First-principles data

At the r²SCAN+rVV10 level, B2 CoFe (Pm-3m, no. 221) shows a volume of 11 A^3/atom. Experimentally, it has a volume of 11.66 Å³/atom (diffraction). At the r²SCAN+D3(BJ) level, K2YBiS4 (P2/m, no. 10) (uniaxial [100] strain of +2.25%) shows a volume of 26 A^3/atom. According to vdW-DF-cx, F (R-3m) (at 4 GPa) has a volume of 12 A^3/atom. At the DFT-HSE06 level, Ba4NaCuO6 (C2/m, no. 12) shows a volume of 18 A^3/atom. According to DFT-r2SCAN, NbW6 (R-3m, no. 166) has a volume of 16 A^3/atom. According to vdW-DF3-opt1, Sc3HfZn4 (P4/mmm, no. 123) has a volume of 18 A^3/atom. According to AM05, LiAlPb2O6 (R3) has a volume of 12 A^3/atom. According to DFT-PBEsol, CsInRuH6 (P312) has a volume of 14 A^3/atom. At the DFT-r2SCAN level, ordered Ta0.625Nb0.375 (P4/mmm, no. 123) shows a volume of 18 A^3/atom. At the DFT-PBEsol level, CaIn2PbI3Br3 (P1, no. 1) shows a volume of 39 A^3/atom. According to MACE-MPA-0 (machine-learned potential), ordered Sc0.5Ga0.25Al0.25N (P4mm, no. 99) has a volume of 11 A^3/atom. According to DFT-HSE06, Au3Zn (P-6m2, no. 187) has a volume of 17 A^3/atom. Experiment gives Au3Zn (Cmce) a volume of 16.26 Å³/atom (diffraction).